Formula  Space group  System  Functional  Remark  Result  lab value
Pt2IBr7  P1  -  HSE06+D3  -  theoretical Eg 0.00 eV  -
Mn2BeSi2O7  No. 113  -  r²SCAN+U+rVV10  -  magnetic moment per atom 0.00 Bohr magnetons per atom  -
Ti2Ba2O5  No. 123  -  r2SCAN meta-GGA  -  E_f -3.14 eV per atom  -
V2SrF6  No. 162  -  r²SCAN+U  -  density 3.78 g cm⁻³; energy above the lowest-energy combination of other phases 28 meV per atom  -
chromium trifluoride  No. 167  transition: Néel  r²SCAN+U fit to orders, Monte Carlo  -  T_N from exchange constants fitted to spin-configuration energies 23 K  Néel temperature = 69.8 K (VF3 type, canted antiferromagnet)
Zr3N3TeF  No. 63  -  r²SCAN+rVV10  -  E_f -2.10 eV per atom  -
Ni4YGd  No. 216  -  r2SCAN meta-GGA  -  theoretical Eg 0.00 eV  -
GaBaSiH  No. 164  -  r2SCAN meta-GGA  -  energy above the lowest-energy combination of other phases 11 meV per atom  -
molybdenum monoboride  No. 141  -  r2SCAN meta-GGA  -  shear modulus 217 GPa; Young's modulus 532 GPa  Young's modulus = 345 GPa (α, 298 K)
Zn2FeSc6  No. 139  -  GGA-PBEsol  -  mean atomic volume 19.3 Å³ per atom  -
Fe2KSe3  No. 63  -  HSE06 hybrid DFT  -  theoretical Eg 2.04 eV  -
SnBaS2  No. 14  -  r²SCAN+rVV10  -  E_f -1.49 eV per atom  -
Sn2Ba  No. 164  -  r2SCAN meta-GGA  -  mean atomic volume 35.9 Å³ per atom  volume = 34.65 Å³/atom (293 K, diffraction)
IrLiRb2I6  No. 164  -  r²SCAN+rVV10  -  mean atomic volume 37.0 Å³ per atom  -
RuMnBa2O6  No. 139  -  r²SCAN+U  -  density 6.74 g cm⁻³; energy above the lowest-energy combination of other phases 7 meV per atom; density of states at the Fermi level 0.05 per eV per atom  -
Tl7Mn2F11  Amm2  -  r²SCAN+U  -  density 7.67 g cm⁻³  -
MgThN2  R-3m  -  r2SCAN meta-GGA  -  density 7.84 g cm⁻³; energy above the lowest-energy combination of other phases 85 meV per atom  -
Hg2Ni  No. 123  -  r2SCAN meta-GGA  -  magnetic moment per atom 0.00 Bohr magnetons per atom  -
HgO  I4/mmm  -  r²SCAN+rVV10  -  density 12.73 g cm⁻³; energy above the lowest-energy combination of other phases 133 meV per atom; E_coh 2.11 eV per atom; density of states at the Fermi level 0.23 per eV per atom  HgO (Pnma): density = 11.14 g/cm³ (293 K, red form), cohesive energy = 401.32 kJ/mol (298 K)
BePr2Sb4  No. 115  -  r²SCAN+rVV10  4f moments left out  magnetic moment per atom 0.00 Bohr magnetons per atom  -
YLi2BO4  No. 121  -  r2SCAN meta-GGA  -  shear modulus 93 GPa; Young's modulus 236 GPa  -
NiMnP  No. 189  -  DFT-LDA  -  theoretical Eg 0.00 eV  -
HeCuF3  No. 167  -  r2SCAN meta-GGA  -  E_f -1.28 eV per atom  -
Na3OsN3  Cmc21  -  r2SCAN meta-GGA  -  magnetic moment per atom 0.00 Bohr magnetons per atom  -